Calculated properties

formula  space group  system  method  remark  calculated band gap [eV]  observed
LuWN3  R3c, rhombohedral  -  r2SCAN  -  1.8  -
Cd2P3I  C2/c, monoclinic  (010) surface plane, 13.9 Å film  HSEsol  -  0.9  bulk Cd2P3I (C2/c): band gap = 1.74 eV (powder)
AgCu3Al2  P3m1, trigonal  (11-20) surface plane, 8.2 Å film  HSE06  -  0.0  -
Cd2HgSSe2  Cmc21, orthorhombic  (010) surface plane, 3.7 Å film  TASK  -  2.4  -
Y2Pd6Si  R-3m, rhombohedral  -  PBEsol+DMFT  -  0.0  -
Ti2ZnN MAX phase  -  (10-10) surface plane, 12.9 Å film  HSE06  -  0.0  -
PbGe2F6  C2/m, monoclinic  (010) surface plane, 10.4 Å film  PBEsol  -  3.6  -
La3CoBi  I4/mcm, tetragonal  (100) surface plane, 7.4 Å film  HSE06  -  0.0  -
AgTlI2  I4/mcm  (100) surface, 4.1 Å film  HSE06  -  2.9  -
K4Cu2SbBi  Amm2, orthorhombic  -  DD-r²SCANH  -  1.7  -
BaSrPdAg  F-43m  (110) surface, 10.8 Å film  HSE06  -  0.0  -
inverse trirutile WV2O6  -  (100) surface plane, 9.3 Å film  HSE06  doubtful: the result may owe much to the strain of another method's geometry  0.8  -
LuPtAl  Pnma, orthorhombic  -  PBEsol  -  0.0  -
Sc4IrCoNi2  R-3m  -  HSE06  -  0.0  -
LaTlSSe  R3m, rhombohedral  (11-20) surface plane, 4.3 Å film  HSE06  -  3.2  -
GeGa2Te4  I-4, tetragonal  -  B3PW91  -  1.2  -